First-principles data

When the magnesium zinc oxide MgZnO$_{2}$ (R3m) is calculated with PBE0@PBE, the calculated lowest direct bandgap is 4.072 eV. In experiments on MgZnO2 (alloy, P63mc), the band gap is 4.5 eV (film).

When the gallium indium arsenide Ga$_{3}$InAs$_{4}$ (P-43m) is calculated with GFN1-xTB (tight binding), the calculated Vickers hardness (empirical relation) is 3.727 GPa, the polycrystalline longitudinal elastic wave velocity v$_{l}$ is 4.190 km s⁻¹, the polycrystalline shear wave velocity is 2.153 km s⁻¹ and the Debye temperature from elastic constants is 247.8 K.

When the indium gallium aluminum antimonide In$_{2}$Ga$_{2}$AlSb$_{5}$ (R3m) (+0.75% biaxial strain in the (0001) plane) is calculated with MACE-MPA-0+D3(BJ) (machine-learned potential) (remark: without LO-TO splitting), the highest optical phonon frequency at Γ is 290 cm-1.

When the cadmium hafnium oxide CdHfO$_{3}$ (R3c) is calculated with PBE, the calculated band gap is 2.34 eV.

When HfMoS4 (C2/m) is calculated with optB88-vdW, the calculated band gap is 0.00 eV.

We ran HSE06@PBE on 10H-ZnS (+1.6% biaxial strain in the (10-10) plane, other dimensions held) and found that its calculated band gap is 3.20 eV. In experiments on ZnS (phase not stated), the band gap is 3.8 eV (n-type).

When the lithium iridium phosphide LiIr$_{6}$P$_{4}$ (P-6m2) is calculated with LDA, the cell volume per atom is 13.8 Å³/atom.

We ran PET-OMAD-S (machine-learned potential) on Cs$_{2}$TeSe$_{2}$ (Cmc2$_{1}$) (+0.8% uniaxial strain along [010]) and found that its energy difference ΔE with respect to the unstrained lattice is 0.180 meV per atom and its uniaxial stress (tension positive) is 0.205 GPa.